First-principles data

When ScF3 (scandium fluoride) (P4/mbm) is calculated with r2SCAN meta-GGA, the cell volume per atom is 16.2 Å^3/atom. In the lab, ScF3 (Pm-3m) shows a volume of 16.15 Å³/atom (300 K, diffraction).

When CaMg2AsN (P4/mmm) is calculated with r2SCAN meta-GGA, the cell volume per atom is 17.2 Å^3/atom.